First-principles data

- OsSc4Cl4 (space group C2/c): r²SCAN shear modulus 30 GPa, Young's modulus 77 GPa
- cubic VSrO3: r²SCAN shear modulus 114 GPa, Young's modulus 288 GPa [measured: shear modulus = 90 GPa, Young's modulus = 224 GPa]
- Co7Ge (space group Pmm2): r²SCAN shear modulus 84 GPa, Young's modulus 222 GPa
- Y2B3 (space group Cmcm): r²SCAN shear modulus 84 GPa, Young's modulus 192 GPa
- Al2CuAsSe2 (space group I-4m2): r²SCAN shear modulus 35 GPa, Young's modulus 90 GPa
- SnTi2 (space group P6_3/mmc): r2SCAN+rVV10 shear modulus 68 GPa, Young's modulus 172 GPa
- Mg2LaP2 (space group P-3m1): GGA-PBEsol shear modulus 47 GPa, Young's modulus 115 GPa
- Ga9Ru5Ca2 (space group I4/mmm): r²SCAN shear modulus 76 GPa, Young's modulus 193 GPa
- BaCu (space group P63/mmc): r2SCAN+rVV10 shear modulus 8 GPa, Young's modulus 20 GPa
- Cd2AsBr (space group I-42d): r2SCAN+rVV10 shear modulus 8 GPa, Young's modulus 23 GPa
- Ti2B3 (space group Cmcm): r²SCAN shear modulus 236 GPa, Young's modulus 534 GPa
- ZrSnTe (space group P4/nmm): r2SCAN+rVV10 shear modulus 61 GPa, Young's modulus 150 GPa
- CdNdCsTe3 (space group Cmcm): r²SCAN shear modulus 11 GPa, Young's modulus 27 GPa
- Al2Pd6La3 (space group Im-3m): r²SCAN shear modulus 37 GPa, Young's modulus 97 GPa
- Zn2Cr5(PO4)6 (space group P-1): r2SCAN+U shear modulus 68 GPa, Young's modulus 177 GPa
- TiScN2 (space group P4/mmm): r²SCAN shear modulus 193 GPa, Young's modulus 461 GPa